Calculations on NaZnP (P4/nmm) with HSE06 yield a calculated least direct gap of 1.75 eV.

With r2SCAN, we obtain for CaNiBi (Pnma, #62) a volume of 22 Å³ per atom.

In the lab, NiH (Fm-3m) shows a formation enthalpy of -4.4 kJ/mol. With r2SCAN, we obtain for NiH (Pm-3m, #221) a formation energy of 0.0 eV per atom.

With r2SCAN+rVV10, we obtain for (N4H4)(Cl2)2 (P-1, #2) a volume of 15 Å³ per atom.

Calculations on PaO2H (Fm-3m, #225) with r2SCAN yield a density of 11.12 g/cm³ and an energy above competing phases of 175 meV/atom.

With r2SCAN, we obtain for Cu2PdF6 (P2_1/c, #14) a formation energy of -1.7 eV per atom.

With r2SCAN, we obtain for GdMg3 (Pm-3m, #221) a largest atomic moment of 7.81 μB, a magnetisation of 0.00 T, a size of the spin polarisation at Fermi level of 0.0 % and a lead of parallel spins over the best other order of -316 meV per magnetic atom.

Calculations on ZrMoP (P-62m, #189) with r2SCAN yield a shear modulus of 121 GPa and a Young's modulus of 303 GPa.

Calculations on FeRh8 (I4/mmm) with r2SCAN yield a density of 11.92 g/cm³, an energy above competing phases of 34 meV/atom, a cohesive energy of 5.38 eV/atom and a states at Fermi level of 1.24 per eV per atom.

With r2SCAN, we obtain for MgCoZn (Imma, #74) a largest atomic moment of 1.53 μB, a magnetisation of 0.00 T, a size of the spin polarisation at Fermi level of 0.0 % and a lead of parallel spins over the best other order of -5 meV per magnetic atom.

With r2SCAN+U+V, we obtain for KCuMnS2 (I-4m2, #119) (element: Mn) a mean U by linear response in r2SCAN of 5.03 eV and a mean V to the ligands by linear response in r2SCAN of 0.22 eV.

With r2SCAN, we obtain for Y4NiGa12 (Im-3m, #229) a net magnetic moment of 0.0 μB per atom.

Calculations on Mo3Fe9Ga4Al2 (Pmmn) with LDA yield a volume of 12 Å³ per atom.

With a learned potential, on a structure that the potential relaxed and DFT didn't, we obtain for CoPd4Cu (P-6) a volume by a learned potential, on a structure that it relaxed and DFT didn't of 13.78 Å³ per atom, a formation energy by a learned potential, on a structure that it relaxed and DFT didn't of -0.032 eV per atom and an energy above rivals by a learned potential, on a structure that it relaxed and DFT didn't of 53 meV per atom.

With r2SCAN+rVV10, we obtain for LaMoN3 (Pna2_1, #33) a net magnetic moment of 0.0 μB per atom.

With r2SCAN+rVV10, we obtain for CsTl2BiBr6 (P2_1/c, #14) a net magnetic moment of 0.0 μB per atom.

With r2SCAN, we obtain for HfAsTe (Immm, #71) a shear modulus of 50.4 GPa and a Young's modulus of 122 GPa.

Calculations on Al3PSe3 (Pc, #7) with HSE06 yield a calculated least direct gap of 2.22 eV and a density of 3.49 g/cm³.

With r2SCAN+U+rVV10, we obtain for Bi3Mn4O12(NO3) (P312, #149) a formation energy of -1.5 eV per atom.

As measured, KMnVO4 (P21/c) has a volume of 14.10 Å³/atom (293 K, diffraction). Calculations on KMnVO4 (R3c) with r2SCAN+U yield a volume of 17 Å³ per atom.

As measured, YIr2B2 (Fddd) has a volume of 14.40 Å³/atom (diffraction). Calculations on YIr2B2 (Fddd, #70) with r2SCAN yield a volume of 15 Å³ per atom.

With r2SCAN, we obtain for K2NaAlH6 (Fm-3m, #225) a volume of 13 Å³ per atom.

Calculations on Li3Fe3TiO8 (R-3m, #166) with r2SCAN+U yield a net magnetic moment of 0.0 μB per atom.

With r2SCAN+rVV10, we obtain for Ta5WTe4 (C2/m, #12) (NM calculation) a volume of 22 Å³ per atom.

Calculations on LaYF6 (Pmn21) with r2SCAN yield a density of 5.39 g/cm³, an energy above competing phases of 22 meV/atom and a cohesive energy of 6.14 eV/atom.

Calculations on CoNbCl6 (R3, #146) with r2SCAN+U+rVV10 yield a formation energy of -1.3 eV per atom.

With r2SCAN+U, we obtain for SrCo(AsO4)(OH) (P2_12_12_1, #19) a formation energy of -2.0 eV per atom.

With r2SCAN, we obtain for Lu2BeO4 (Cmc2_1, #36) a density of 8.61 g/cm³ and a cohesive energy of 6.83 eV/atom.

When Cs3GdCl6 (phase not stated) is measured, the density is 3.56 g/cm³. With PBE, we obtain for Cs3GdCl6 (P2_1/c, #14) a density of 3.16 g/cm³, an energy above competing phases of 6 meV/atom and a cohesive energy of 3.65 eV/atom.

Calculations on Sr2Ta2O7 (Cmcm) with r2SCANh yield a formation energy of -3.3 eV per atom.

With r2SCAN+U, we obtain for Cs2CrF4 (P4/mmm, #123) a largest atomic moment of 2.90 μB, a magnetisation of 0.00 T and a lead of parallel spins over the best other order of -53.3 meV per magnetic atom.

Calculations on YCrFeGe2 (I-4m2) (double counting: fixed, kelvin: 600) with PBEsol+DMFT at 600 K with a fixed double counting, paramagnetic yield a paramagnet's gap by DMFT of 0.0 eV, a lasting local moment by DMFT of 2.5 μB and an instantaneous local moment by DMFT of 3.09 μB.